First-principles data

Fe4PbAs (P4mm) by PBEsol => net spin moment 1.53 μB per atom
Pt5Rh3 (I4/mmm, No. 139) by PBEsol (remark: doubtful) => alloy formation energy referenced to the Fm-3m phases of rhodium and platinum -12.34 meV atom⁻¹
Cd5S4Se (R3m, No. 160), (11-20) surface, 4.2-Å-thick slab by r2SCAN => average distance from each atom to its closest neighbor 2.473 Å, slab thickness d between the centres of the outermost atoms 2.788 Å, shortest interatomic distance 2.459 Å
sodium bismuth sulfide (NaBiS2) (R-3m, No. 166), (11-20) surface, 12.0-Å-thick slab by PBE+D3(BJ) => CBM depth below vacuum 3.11 eV
MnCo3 (Pmmm, No. 47), (110) surface, 8.1-Å-thick slab by PBE => surface energy per unit area 2.13 J/m2
PdNi (R-3m), Cd substituting for Pd, 25% Cd by r2SCAN => average DOS within approximately ±0.4 eV of the Fermi level 0.881 states/eV per atom, spin polarization near the Fermi level -56.87 %, net spin magnetization integrated over the cell 3.844 Bohr magnetons, maximum atom-resolved spin moment 0.979 Bohr magnetons
Li3Ga2 (R-3m), (0001) surface, 9.2 Å film by MS2 => calculated Eg 0.00 eV
Ca2TiGeO6 (P4/mmm, No. 123) by rigid-ion Morse (force field) => V/N 11.0 Å³/atom
TaSiC2 (R3m) by PBEsol => formation enthalpy 0.11 eV per atom
alpha-lithium gallate (R-3m, No. 166), N_O, site fraction 1/14 by HSE06@PBE => calculated maximum bandgap in the neighbourhood of the Fermi energy 2.796 eV, calculated energy separation between the highest filled and lowest empty states 2.097 eV, net spin magnetization integrated over the cell 1 Bohr magnetons, maximum atom-resolved spin moment 0.249 Bohr magnetons; vs experiment: undoped LiGaO2 (Pna21): band gap = 5.6 eV (powder, optical band gap)
MoPO5 (P4/n), neutral Mo vacancy, 28-atom cell by PBEsol => net spin magnetization integrated over the cell 1.999 Bohr magnetons
Ta2NbVO10 (Pm, No. 6), N_O (site 9 of 10), 10% N-doped by LDA+U (remark: doubtful) => net spin magnetization integrated over the cell 0.143 Bohr magnetons, maximum atom-resolved spin moment 0.074 Bohr magnetons
Pd6GeSi2 (P-62m), (10-10) surface, 11.3 Å film by r2SCAN => average distance from each atom to its closest neighbor 2.408 Å, slab thickness d between the centres of the outermost atoms 9.737 Å, shortest interatomic distance 2.343 Å
PbSi4Ge5 (Cm, No. 8), neutral Pb_Si (site 4 of 4), 30-atom supercell, elemental reference states by PBEsol => formation energy 0.79 eV
InSbTe3, ultrathin sheet by PBE+D3(BJ) => E_vac − E_VBM 5.04 eV
tungsten diphosphide (WP2) (P-6m2, No. 187) by PBEsol => bulk modulus 161 GPa; vs experiment: WP2 (Cmc21): bulk modulus = 234 GPa (equation-of-state fit to compression data)
Sc5InN6 (P-3m1, No. 164), C_N (site 3 of 3), site fraction 1/18 by PBEsol => a 3.200 Å, lattice parameter c 15.55 Å, average nearest-neighbor distance at the 6-coordinate dopant site 2.272 Å, change in cell volume per atom 0.629 %
AuPdSn2 (P-3m1, No. 164), (11-20) surface, 4.2-Å-thick slab by PBE => average distance from each atom to its closest neighbor 2.728 Å, slab thickness d between the centres of the outermost atoms 2.958 Å, shortest interatomic distance 2.707 Å
CoNiTe4 (P-3m1, No. 164) by PBE => average DOS within approximately ±0.2 eV of the Fermi level 0.453 states/eV per atom
1T-HfS2 (P-3m1), sheet, 4 layers by SevenNet-0+D3(BJ) (machine-learned potential) => energy of cleavage 0.44 J/m2
YTiSi (P4/nmm) by r2SCAN => average DOS within approximately ±0.4 eV of the Fermi level 0.619 states/eV per atom, spin polarization near the Fermi level -12.83 %, maximum atom-resolved spin moment 0.672 Bohr magnetons
inverse Heusler Mn2CoSi, (110) surface, 6.0-Å-thick slab by PBE (remark: doubtful) => work function φ 4.64 eV
KY2CuS4 (Cmcm, No. 63) by PBE0+D3(BJ) => calculated Eg 2.58 eV
zinc-blende CdS (F-43m), In substituting for Cd, 1 in 16 by PBEsol => calculated maximum bandgap in the neighbourhood of the Fermi energy 0.899 eV, calculated energy separation between the highest filled and lowest empty states 0.000 eV; vs experiment: undoped CdS (sphalerite, F-43m): band gap = 2.42 eV (298 K)